Within PBEsol, the (010) surface of CrPt5 (Cmmm) (17.5 Å film) is found to have a calculated VBM–CBM gap of 0.00 eV.
Within vdW-DF3-opt1, BiSbIn6S12 (No. 6) is found to have a calculated VBM–CBM gap of 1.45 eV.
Within BEEF-vdW, the (110) facet of Ti2TaZn (No. 123) (4.5 Å thick film) is found to have a calculated VBM–CBM gap of 0.00 eV.
The (100) facet of Sr2ZnPAs (No. 11) (7.0 Å thick film) was studied in HSE06, where its calculated VBM–CBM gap equals 1.07 eV.
Within rev-vdW-DF2, Rb2ZrCl4Br2 (No. 12) is found to have a calculated VBM–CBM gap of 3.26 eV. Measurements on Rb2ZrCl4Br2 (alloy, Fm-3m) find an optical gap of 3.78 eV (optical band gap).
Within HSE06, the (110) surface of Nb2RhAu2 (Immm) (9.3 Å film) is found to have a calculated VBM–CBM gap of 0.00 eV.
Within HSE06, a (100) surface slab of Au3SbBi2 (approximately 14 Å in thickness, {11-20}-oriented with respect to the parent hexagonal axes) is found to have a calculated VBM–CBM gap of 0.00 eV.
BaCaSn (Pnma) was studied in AM05, where its calculated VBM–CBM gap equals 0.31 eV.